DFT results

formula & space group & system & experiment & method & remark & result \\
\hline
SrPbN2 & I-42d & - & - & WC & - & ΔH$_f$ -0.19 eV/atom \\
LuNbGe$_4$ & Amm2, No. 38 & - & - & DFT (PBEsol) & doubtful: it relaxed to a cell whose proportions differ from the given one's by over 8%; without LO-TO splitting & ω$_{max}$(Γ) 242 cm-1 \\
Na4PdPtSe4 & Cm & - & - & r²SCAN+D3(BJ) & - & average electron effective mass 0.66 m0 \\
In$_5$PAs$_4$ & I$\bar{4}$m2, No. 119 & +2.4% biaxial strain in the (001) plane, other dimensions held & - & GFN1-xTB (tight binding) & without LO-TO splitting & ω$_{max}$(Γ) 310 cm-1 \\
SrCa$_2$As$_2$P & Amm2, No. 38 & - & - & DFT (PBEsol) & - & mean atomic volume 26.2 Å^3/atom \\
Sn$_4$SiGe$_5$ & R3m, No. 160 & - & - & DFT (PBEsol) & - & lowest zone-center optical phonon frequency (negative if imaginary) 28.74 cm-1 \\
Ag$_3$CuIn$_2$ & Pm, No. 6 & +0.75% shear strain between [001] and [010] & - & DFT (PBEsol) & without LO-TO splitting & ω$_{max}$(Γ) 180 cm-1 \\
L12 TiIr$_3$ & Pm$\bar{3}$m, No. 221 & - & volume = 14.36 Å³/atom (diffraction) & HSE12s & - & mean atomic volume 14.0 Å^3/atom \\
CsIO$_3$ & R3m, No. 160 & - & volume = 20.37 Å³/atom (296 K, diffraction) & DFT-LDA & - & mean atomic volume 18.4 Å^3/atom \\
HfTi2Ga & P4/mmm & - & - & HSE06 hybrid DFT & - & ΔH$_f$ -0.26 eV/atom \\
SnSi3 & Imm2 & +1.6% uniaxial strain along [001] & - & GFN1-xTB (tight binding) & - & mean atomic volume 24.3 Å^3/atom \\
Mg$_2$Si$_2$P$_3$Bi & C2, No. 5 & - & - & HLE16 & - & average high-frequency dielectric constant 8.602; orientationally averaged refractive index in the long-wavelength limit 2.933 \\
purple plague (AuAl$_2$) & - & - & volume = 18.00 Å³/atom (diffraction) & DFT (PBEsol) & - & mean atomic volume 18.1 Å^3/atom \\
W$_3$Zn$_2$CdAl$_6$ & Fmmm, No. 69 & - & - & PET-OMAD-S (machine-learned potential) & without LO-TO splitting & ω$_{max}$(Γ) 385 cm-1 \\
TiW$_3$ & Immm, No. 71 & - & - & HSE06 hybrid DFT & - & lowest zone-center optical phonon frequency (negative if imaginary) 148.5 cm-1 \\
In4Al2NSbAs4 & Pm & - & - & r2SCAN meta-GGA & - & max. Γ phonon freq. (computed cell) 492.3 cm-1; mixing energy relative to In$_4$Al$_2$NSb$_5$ and In$_4$Al$_2$NAs$_5$ in the Pm structure 22.46 meV per atom \\
K$_2$CdSnS$_4$ & I$\bar{4}$2m, No. 121 & +1.5% biaxial strain in the (110) plane, other dimensions held & - & r2SCAN meta-GGA & - & average nearest-neighbour interatomic distance 2.672 Å; d$_{min}$(Cd–first shell) 2.611 Å; maximum first-shell Cd–neighbour separation r$_{max}$ 2.613 Å \\
NaRbSeO$_4$ & I$\bar{4}$, No. 82 & - & - & SevenNet-l3i5 (machine-learned potential) & - & lowest zone-center optical phonon frequency (negative if imaginary) 28.22 cm-1 \\
Rb4HCl2Br & P2/m & - & - & HSE06 hybrid DFT & without LO-TO splitting & ω$_{max}$(Γ) 435 cm-1 \\
Sc$_2$RuPt & P4/mmm, No. 123 & - & - & PET-OMAD-S (machine-learned potential) & - & mean atomic volume 16.5 Å^3/atom \\
GaAl$_3$As$_3$Sb & P3m1, No. 156 & - & - & optB88-vdW & - & mean atomic volume 25.3 Å^3/atom \\
NiAu$_2$CuSn$_2$ & Immm, No. 71 & at 16 GPa & - & PET-OMat-S (machine-learned potential) & without LO-TO splitting & ω$_{max}$(Γ) 231 cm-1 \\
ScInO & R-3m & - & - & HSE06 hybrid DFT & - & electronic DOS in a window of about ±0.2 eV centered on the Fermi energy 0.305 states/eV per atom \\
TiPtCu$_4$ & F$\bar{4}$3m, No. 216 & - & - & r²SCAN+SOC & - & electronic DOS in a window of about ±0.2 eV centered on the Fermi energy 0.355 states/eV per atom \\